DFT results

Task: estimate the RPA@r²SCAN result for InAlTe2 in I4/mcm.
Answer: ΔE$_{f}$ -0.53 eV atom⁻¹

Task: estimate the DFT (LDA) result for Cl5 Rb2 Sb1 Se1 in I4mm, #107 (remark: doubtful: it includes the strain energy of another functional's geometry).
Answer: ΔE$_{f}$ -1.37 eV atom⁻¹

Q: What does DFT-r2SCAN give for Ca1 Nb2 O8 Sn1 in I$\bar{4}$m2, #119?
A: The ΔE$_{f}$ is -2.57 eV atom⁻¹.

Task: estimate the DFT-PBEsol result for TaNb6MoC4 in P3m1.
Answer: ΔE$_{f}$ -0.53 eV atom⁻¹

Q: What does DFT (LDA) give for Cu2FeSnS4 in Fmm2 (remark: doubtful: it includes the strain energy of another functional's geometry)?
A: The ΔE$_{f}$ is -0.42 eV atom⁻¹.
As measured, Cu2FeSnS4 (I-42m) has a formation enthalpy of -417.3 kJ/mol (298.15 K, calorimetry of reaction from binary sulfides).

Task: estimate the TPSS result for Na1 O3 Ru1 in P2$_{1}$/m, #11 (remark: doubtful: it includes the strain energy of another functional's geometry).
Answer: ΔE$_{f}$ -1.17 eV atom⁻¹

Q: What does DFT-PBEsol give for Ag1 La1 Pd4 in F$\bar{4}$3m, #216?
A: The ΔE$_{f}$ is -0.52 eV atom⁻¹.

Q: What does MS-PBEl give for Sc2FeAl4Si2 in I4/mmm?
A: The ΔE$_{f}$ is -0.45 eV atom⁻¹.

Task: estimate the DFT (LDA) result for Ge1 Si2 in P3m1, #156 (remark: doubtful: it includes the strain energy of another functional's geometry).
Answer: ΔE$_{f}$ 0.02 eV atom⁻¹

Task: estimate the DFT-r2SCAN result for NbMnCoPt in Pmmm (remark: doubtful).
Answer: ΔE$_{f}$ -0.34 eV atom⁻¹

Q: What does BLYP give for Pb3HgSe4 in P4/mmm?
A: The ΔE$_{f}$ is -0.53 eV atom⁻¹.

Q: What does DFT-PBEsol give for Ir5 Mn2 Rh1 Zr8 in Cm, #8?
A: The ΔE$_{f}$ is -0.60 eV atom⁻¹.